- LuOBiS₂ (P4/nmm, tetragonal): r²SCAN+D3(BJ) lowest Γ-point phonon frequency excluding acoustic modes (imaginary reported as negative) 24.74 1/cm
- NbHfN₂ (P6̄m2, hexagonal): GGA-PBEsol cell volume per atom 10.9 A^3/atom
- C54 TiSi₂ (Fddd, orthorhombic), biaxial ε∥ = -3%, (010) plane: GGA-PBE lattice parameter along the a axis 4.663 Å, cell length b 8.315 Å, unit cell dimension c 8.302 Å, mass density 4.293 g cm⁻³, nearest-neighbor distance averaged over all atoms 2.473 Å, minimum first-shell distance around Ti 2.486 Å; vs experiment: TiSi2 (Fddd): a = 4.8, b = 8.268, c = 8.552 Å (diffraction, on the paper's own axes); unstrained TiSi2 (C54, Fddd): density 4.04 g/cm³
- GeSiO₄ (P2, monoclinic), lattice fixed to that of SnSiO₄: HSE06@PBE calculated min. direct gap 5.481 eV
- NiRu (P4/mmm): GGA-PBEsol enthalpy of formation 0.16 eV/atom
- ZrS₂, two-dimensional structure, lattice fixed to that of ZrSe₂: GGA-PBE lowest Γ-point phonon frequency excluding acoustic modes (imaginary reported as negative) 126.7 1/cm
- GaSc3N4 (P4/mmm): PET-OMat-S (machine-learned potential) bulk elastic modulus 190 GPa
- In3PAs2 (P3m1): GFN1-xTB (tight binding) bulk elastic modulus 57 GPa
- ZnCdSe₂ (P4̄m2, tetragonal): GGA-PBE cell volume per atom 26.5 A^3/atom
- AgMo (Cmmm, orthorhombic): GGA-PBEsol bulk elastic modulus 196 GPa
- Nb₂TaN₃ (P6̄m2, hexagonal), +3% (0001) biaxial strain, out-of-plane dimension fixed: r²SCAN nearest-neighbor distance averaged over all atoms 2.265 Å, minimum first-shell distance around N 2.262 Å, longest center-to-vertex distance in the N coordination polyhedron 2.278 Å
- Ni₂GeSi (Pmm2, orthorhombic), +1% [100] uniaxial strain: WC density of states within about 0.2 eV of the Fermi energy 0.311 states/eV per atom, mean magnitude of the group velocity on the Fermi surface 5.903 10⁵ m/s
- double perovskite ReSr₂LiO₆ (Fm3̄m, cubic): HSE06@PBE calculated Eg 3.44 eV
- GeO₂ (I4̄m2, tetragonal): PBE+D3(BJ) enthalpy of formation -1.50 eV/atom; vs experiment: GeO2 (hexagonal, P3121): formation enthalpy -551 kJ/mol (298 K)
- Ga₂CoFe (P2₁, monoclinic): SevenNet-l3i5 (machine-learned potential) (remark: without LO-TO splitting) highest phonon wavenumber at q = 0 (without LO–TO splitting) 271 1/cm
- MoW (Cmmm, orthorhombic), -1.6% [001] uniaxial strain: EAM (force field) cell volume per atom 15.7 A^3/atom